[GGA-PBEsol] rock-salt SrS (Fm-3m): volume per atom = 26.7 Å3/atom; vs experiment: volume 27.14 Å³/atom (diffraction)